DFT results

Q: What does GLLB-SC give for Li₈GeO₆ (space group R3̄) (+0.8% biaxial strain in the (0001) plane) (remark: doubtful)?
A: The directional harmonic mean hole mass ⟨1/m_h*⟩⁻¹ is 1.664 m_0.

Task: estimate the AM05 result for LaB6 (space group Pm-3m).
Answer: bulk modulus K 180 GPa
When LaB6 (Pm-3m) is measured, the bulk modulus is 170 GPa (200 K, from elastic constants).

Q: What does PET-OMat-S (machine-learned potential) give for YInGaSb3 (space group C2/m)?
A: The bulk modulus K is 41 GPa.

Task: estimate the DFT-PBE result for AlSb (space group F-43m).
Answer: mean atomic volume 30.1 A^3/atom
In the lab, it shows a volume of 28.86 Å³/atom (diffraction).

Task: estimate the GFN1-xTB (tight binding) result for Ga₂In₂P₃As (space group R3m).
Answer: mean atomic volume 24.4 A^3/atom

Task: estimate the vdW-DF-C09 result for L12 Ir₃Ta (+1.5% biaxial strain in the (001) plane).
Answer: mean atomic volume 15.0 A^3/atom
When unstrained Ir3Ta (Pm-3m) is measured, the volume is 14.70 Å³/atom (diffraction).

Task: estimate the DFT-PBE result for InScN₂ (space group R3̄m).
Answer: Voigt–Reuss–Hill shear modulus 100.0 GPa, Hill Young's modulus E_H 251.7 GPa, C11 351.2 GPa, C12 98.52 GPa and C13 83.18 GPa

Q: What does EAM (force field) give for AuPt₂Fe (space group P4/mmm) (remark: not the ground state)?
A: The Voigt–Reuss–Hill shear modulus is 65.16 GPa, the Hill Young's modulus E_H is 179.6 GPa, the C11 is 299.1 GPa, the C12 is 208.7 GPa, the C13 is 220.4 GPa and the C33 is 310.0 GPa.